Calculated properties

Formula; Symmetry; Method; Volume [Å³/atom]; experiment
Na2Bi; Immm; r²SCAN+rVV10; 29.3; -
Nb30CsC17O6; C2/m, no. 12; r2SCAN; 14.1; -
FeSc3C4; Immm, no. 71; r2SCAN; 11.2; volume 11.16 Å³/atom (293 K, diffraction)
BeZnHg2S4; I-4, no. 82; r2SCAN; 20.8; -
Co2WTi3O; Fd-3m, no. 227; r2SCAN; 12.8; -
MgZr3Al3; P-6m2; r2SCAN; 19.6; -
InScTlRbO4; P2/m, no. 10; HSE06; 15.1; -
BaRb2SiO4; P213, no. 198; r2SCAN; 18.0; -
ordered Ga1.5Al0.5O3; Pna21, no. 33; r²SCAN+rVV10; 9.8; -
HfSc2S4; Cmmm, no. 65; PBEsol; 18.9; -
Sn2SrAs2; R-3m, no. 166; r²SCAN+rVV10; 27.5; volume 27.27 Å³/atom (diffraction)
Ca3SbBO3; P63/mmc, no. 194; r²SCANh; 18.1; -
NbTiAlO6; I4, no. 79; PBEsol; 12.7; -
PtTi5O12; P21212; r2SCAN; 10.3; -
AgHf3Te; P4/nmm, no. 129; r²SCAN+rVV10; 22.2; -
Cu4GeO6; C2, no. 5; r²SCAN+U+rVV10; 12.4; -
V16InMg30CuO72; P3, no. 143; r2SCAN; 10.0; -
NiVB; Cmcm, no. 63; r2SCAN; 9.5; -
W2Sb; P4/nmm, no. 129; r2SCAN; 19.7; -
Zn2Cd3Mg7As8; Pmm2, no. 25; r2SCAN; 23.7; -
NiSc3; Pnma, no. 62; r2SCAN; 20.5; -
Al4Gd3SiO11N; F222, no. 22; r2SCAN; 11.0; -
TiWN2; P-6m2; r2SCAN; 9.9; -
Cu3K3As2S6; P-1, no. 2; HSE06; 27.8; -